DFT results

[HSE] RbCuMnTeS (space group C2221) (remark: not the ground state): volume = 27 Å³ per atom
[SOGGA] blue gold (AuIn2), germanium substituting for gold (Ge_Au), 1 of 8 replaced: density of states within about 0.4 eV of the Fermi level = 0.344 states/eV per atom
[mBEEF] KIrS2 (potassium iridium sulfide) (space group R-3m), (11-20) surface plane, 9.3 Å thick film: calculated band gap = 0.6 eV
[optB88-vdW] α-tungsten diphosphide (010) surface, 9.4 Å thick film: work function = 5.2 eV
[OFR2] Ca3LaSn12 (space group P4/mmm), neutral La-on-Ca antisite (site 1 of 2), 32-atom cell: density of states within about 0.4 eV of the Fermi level = 0.472 states/eV per atom
[mBEEF] MgHf2S4 (space group C2/m), (001) surface, 11.0 Å film (remark: doubtful): density of states within about 0.2 eV of the Fermi level = 0.379 states/eV per atom
[HSE] silver arsenate (space group R3c): calculated widest gap near the Fermi level = 1.419 eV, calculated gap between filled and empty levels = 1.419 eV [experiment: Ag3AsO4 (P-43n): band gap 1.55 eV (powder, diffuse reflectance)]
[HSE] ordered In0.5Ga0.5P (space group Cm), neutral interstitial indium (In_i), 32-atom host supercell, chemical potentials taken from the elemental phases (remark: doubtful: it includes the strain energy of another functional's geometry): defect formation energy = 4.5 eV
[mBEEF] Hf2Al2Si2C5 (space group R3m), Pb substituting for Al (3-fold site), 1 in 8: density of states within about 0.4 eV of the Fermi level = 0.206 states/eV per atom
[PET-OMat-S (machine-learned potential)] VMnCoSi (vanadium manganese cobalt silicide) (space group F-43m): bulk modulus = 217 GPa
[r²SCAN] Ta2Nb3C2N3 (space group P3m1), neutral niobium vacancy (V_Nb) (site 2 of 3), periodic cell with 40 atoms: density of states within about 0.4 eV of the Fermi level = 0.386 states/eV per atom
[PET-OMAD-S (machine-learned potential)] TaMoN2 (tantalum molybdenum nitride) (space group P-6m2) (remark: without LO-TO splitting): top optical phonon = 581 cm⁻¹
[GGA-PBEsol] LaRuIn (space group P-62m): bulk modulus = 98 GPa
[HSE03] Y2ScAlO6 (yttrium scandium aluminum oxide) (space group R-3): calculated smallest direct gap = 5.799 eV
[BEEF-vdW] Sr5InGe2 (strontium indium germanide) (space group Fmmm): density of states within about 0.4 eV of the Fermi level = 0.752 states/eV per atom
[r²SCAN] NbMoSeTe3 (space group P3m1): density of states within about 0.4 eV of the Fermi level = 0.337 states/eV per atom, spin polarisation near the Fermi level = -20.95 %, largest spin moment on one atom = 0.581 μB
[HSEsol] intermetallic CaSn2, (10-10) thin film, approximately 12 Å thick, with Ga on the outermost Sn sites: calculated band gap = 0.0 eV
[GGA-PBEsol] Hf3Si2 (hafnium silicide) (space group P4/mbm), nickel substituting for hafnium (Ni_Hf) (4-fold site), 1 of 18 replaced: substitution energy = 1.4 eV
[HSE12] KAcSeTe (11-20) surface (space group R3m), 4.6 Å thick film: electron affinity = 2.1 eV
[GGA-PBEsol] intermetallic BaAuZnGa2 (100) surface (space group I-4m2), 4.6 Å thick film: surface energy = 0.8 J/m²
[DD-r2SCANH] KLa2TaO6 (potassium lanthanum tantalum oxide) (space group R3), cesium substituting for potassium (Cs_K), 1 of 4 replaced: calculated widest gap near the Fermi level = 6.128 eV, calculated gap between filled and empty levels = 6.128 eV
[HSE03] intermetallic TaW2Mo2 (0001) surface (space group R-3m), 4.6 Å thick film (remark: doubtful: it includes the strain energy of another functional's geometry): surface energy = 3.2 J/m²
[HISS] LaRh2B2N (space group I4/mmm): density of states within about 0.4 eV of the Fermi level = 0.103 states/eV per atom
[r²SCAN] Hf3S2SeTe3, nanosheet: electron affinity = 4.7 eV
[r²SCAN] 6H-BaRuO3 (space group P63/mmc), Ti substituting for Ru (site 2 of 2), 1 in 6 (remark: doubtful: the cells may be in different spin or electronic states, so their differences needn't come from the stated change): density of states within about 0.4 eV of the Fermi level = 0.276 states/eV per atom
[optB86b-vdW] ZrInSeS (space group R3m), (11-20) surface, 3.6 Å film (remark: doubtful: it includes the strain energy of another functional's geometry): surface energy = 0.7 J/m²
[HSE12s] TiPtSi2 (space group Pmn21), Ge substituting for Si (next to 4 Pt, 3 Si and 3 Ti), 1 in 16: density of states within about 0.4 eV of the Fermi level = 0.343 states/eV per atom
[r²SCAN] cesium copper tribromide (100) surface (space group I4/mmm), 7.3 Å thick film: ionization potential = 6.4 eV
[GGA-PBEsol] Gd3FeAlS7 (space group P63), neutral F interstitial, 24-atom cell: net spin moment of the cell = 43 μB, largest spin moment on one atom = 6.902 μB
[SCAN+rVV10] PH4I (space group P4/nmm), Mo substituting for P, 1 in 8 (remark: doubtful: it includes the strain energy of another functional's geometry): substitution energy = 4.2 eV
[r²SCAN] ordered Cd0.5Zn0.5Se0.875Te0.125 (space group Pmm2), neutral zinc vacancy (V_Zn) (site 1 of 4), periodic cell with 32 atoms: mean outward shift of the defect site's first shell of neighbours = -0.060 Å, largest shift of a host atom = 0.153 Å
[PET-OMat-S (machine-learned potential)] NaHgPS4 (100) surface (space group I-4), 15.9 Å thick film (remark: doubtful: the cells may differ in a second way, such as a distortion that only some of them made, so their differences needn't come from the stated change): surface energy = 0.1 J/m²